First-principles data

Measurements on Tl (P63/mmc) find a shear modulus of 2.75 GPa (hcp) and a Young's modulus of 15.3 GPa (single crystal, Hill average of measured single-crystal constants).
Task: estimate the r2SCAN result for alpha-Tl.
Answer: modulus of rigidity (G) 6 GPa and E 16 GPa